First-principles data

Hf3MoAl2 [P-3m1] | r²SCAN | cell volume per atom: 18.5 A^3/atom
hexagonal MoN (molybdenum nitride) [P6_3/mmc], +1.2% equibiaxial strain in (10-10) | GGA-PBEsol | cell volume per atom: 10.0 A^3/atom [experiment: unstrained MoN (P63mc): volume 10.01 Å³/atom (diffraction)]
rhombohedral Hf2CSn [R3m] | LDA | cell volume per atom: 16.6 A^3/atom
tetragonal SrPtGe3 (strontium platinum germanide) [I4mm], under 5 GPa pressure | r2SCAN+SOC | cell volume per atom: 19.6 A^3/atom
t-HfO2, +1.2% equibiaxial strain in (100) | SCAN+rVV10 | cell volume per atom: 11.0 A^3/atom [experiment: unstrained HfO2 (P21/c): volume 11.53 Å³/atom (diffraction)]
CsRbPtH2 [R3m] | MACE-MPA-0+D3(BJ) (machine-learned potential) | cell volume per atom: 29.0 A^3/atom
orthorhombic intermetallic VWRhPt [Pmmm] | HSE12s | cell volume per atom: 14.0 A^3/atom
tetragonal intermetallic MgNbPt2 [P4/mmm] | HSE | cell volume per atom: 15.7 A^3/atom